Simulation summary

- Ag2 Cu2 O3 (I4_1/amd, No. 141): r²SCAN+U volume 13.3 Å³/atom; vs experiment: volume = 13.22 Å³/atom (diffraction)
- Nb2 O5 V1 (P-1, No. 2): r²SCAN+U density 5.48 g/cm³, energy above competing phases 81 meV/atom
- C1 O6 Si2 (I4_1/a, No. 88): r²SCAN+rVV10 volume 13.3 Å³/atom
- Mg2 S4 Si3 Te4 (I-42m, No. 121): r²SCAN+rVV10 density 3.04 g/cm³, energy above competing phases 132 meV/atom, cohesive energy 3.72 eV/atom
- Al2 Fe4 Mg1 Si1 (P4/mmm, No. 123): r2SCAN formation energy -0.12 eV/atom
- Al2Mo3O12 (aluminum molybdate) (R-3c, No. 167), no spin: r2SCAN volume 16.1 Å³/atom
- Ge1 Mn1 Rh1 (P6_3/mmc, No. 194): r2SCAN shear modulus 45 GPa, Young's modulus 124 GPa
- Al2 Mg1 O6 Si1 (P2_1/c, No. 14): r2SCAN density 3.37 g/cm³, energy above competing phases 24 meV/atom, cohesive energy 6.23 eV/atom
- C2 Co2 Lu1 Y1 (P4_2/mcm, No. 132), (001) surface plane: r2SCAN work function 4.68 eV
- Ga1 H1 Mn4 Ti3 (P4/mmm, No. 123): r2SCAN shear modulus 63 GPa, Young's modulus 150 GPa
- SrNiN (Pnma): PBEsol net magnetic moment 0.00 μB/atom
- In1 Li1 Se4 Sn1 (I2_12_12_1, No. 24): HSEsol theoretical band gap 1.92 eV